Calculated properties

MnIn2Al6 (#190) / HSE06 / density of states within about 0.4 eV of the Fermi level 0.326 states/eV per atom / spin polarisation near the Fermi level -1.62 % / largest spin moment on one atom 3.947 μB
NiAg7 (#225) / LDA / density of states within about 0.4 eV of the Fermi level 0.384 states/eV per atom
Sr3CaAu6Ag2 (#22) / BLYP / density of states within about 0.4 eV of the Fermi level 0.354 states/eV per atom
Hf3ZrIn2C2 (#187) / PBEsol / density of states within about 0.4 eV of the Fermi level 0.305 states/eV per atom / energy relative to the P3m1 order 0.118 meV/atom
Nb6Fe7 μ phase / r²SCAN+rVV10 / density of states within about 0.4 eV of the Fermi level 0.912 states/eV per atom / spin polarisation near the Fermi level 10.03 % / largest spin moment on one atom 2.700 μB
Ti4Ru2NiAl9 (#99), +1% uniaxial strain along [001] / PBEsol / density of states within about 0.4 eV of the Fermi level 0.692 states/eV per atom / energy relative to the unstrained cell 0.361 meV/atom / uniaxial stress, positive in tension 1.030 GPa
Ta2Pt2Se5Te3 (#156) / r²SCAN+rVV10 / density of states within about 0.4 eV of the Fermi level 0.398 states/eV per atom / shear modulus (Hill average) 23.28 GPa / Young's modulus (Hill average) 58.07 GPa / elastic constant C11 128.4 GPa / elastic constant C12 36.26 GPa / elastic constant C13 19.40 GPa
CoPd3 (#59), spins 90° spiral / PBEsol / density of states within about 0.4 eV of the Fermi level 1.562 states/eV per atom / largest spin moment on one atom 2.091 μB / energy relative to the parallel start 115.3 meV per Co atom; vs measured: CoPd3 (alloy, Fm-3m): ordered moment = 2 μB (for Co, neutron diffuse scattering)
Cu4MgCd3Bi4 (#215) / HSE06 / density of states within about 0.4 eV of the Fermi level 0.230 states/eV per atom
Zr4MoGa3 (#140) / PBEsol / density of states within about 0.4 eV of the Fermi level 0.906 states/eV per atom
Ti4Mn3Fe (#139), I4/mmm order with 42% unlike pairs / SCAN / density of states within about 0.4 eV of the Fermi level 1.067 states/eV per atom
Fe13Ga3 (#38), at 2.5 GPa / PBEsol / density of states within about 0.4 eV of the Fermi level 0.906 states/eV per atom / spin polarisation near the Fermi level -16.38 % / largest spin moment on one atom 2.329 μB
La3FeAl2O9 (Cmmm), +1.6% uniaxial strain along [010], other dimensions held / AM05 / density of states within about 0.4 eV of the Fermi level 0.178 states/eV per atom / spin polarisation near the Fermi level -47.15 % / largest spin moment on one atom 3.428 μB
Pd8Ge2Bi (C2/m) / HSE06 / density of states within about 0.4 eV of the Fermi level 0.312 states/eV per atom
VFe5S8 (#6), at 10 GPa / optB88-vdW / density of states within about 0.4 eV of the Fermi level 0.661 states/eV per atom
WRhPtPd (P4mm) / r²SCAN+rVV10 / density of states within about 0.4 eV of the Fermi level 0.755 states/eV per atom
Sn6S5 (#12), on the lattice of Pb6S5 / PBEsol / density of states within about 0.4 eV of the Fermi level 0.340 states/eV per atom
ScZr2NbC4 (#65) / r²SCAN / density of states within about 0.4 eV of the Fermi level 0.146 states/eV per atom / energy relative to the P2/m order -9.323 meV/atom
Tl-2212 (Ba2CaCu2Tl2O8), +1.6% uniaxial strain along [100] / PBEsol / density of states within about 0.4 eV of the Fermi level 0.154 states/eV per atom / energy relative to the unstrained cell 1.251 meV/atom / uniaxial stress, positive in tension 1.989 GPa
SnW3Se5Te3 (#156), on the lattice of VW3Se5Te3 / PBEsol / density of states within about 0.4 eV of the Fermi level 0.516 states/eV per atom
Ti2MoRh (#221) / vdW-DF3-opt1 / density of states within about 0.4 eV of the Fermi level 0.755 states/eV per atom / energy relative to the Fm-3m order 1.757 meV/atom
ZrTiTa12W2 (#202) / AM05 / density of states within about 0.4 eV of the Fermi level 1.020 states/eV per atom
Y5S7 (#12) / PBEsol / density of states within about 0.4 eV of the Fermi level 0.183 states/eV per atom
CoCu11 (#12) / HSE06 / density of states within about 0.4 eV of the Fermi level 0.228 states/eV per atom / spin polarisation near the Fermi level -4.97 % / largest spin moment on one atom 1.998 μB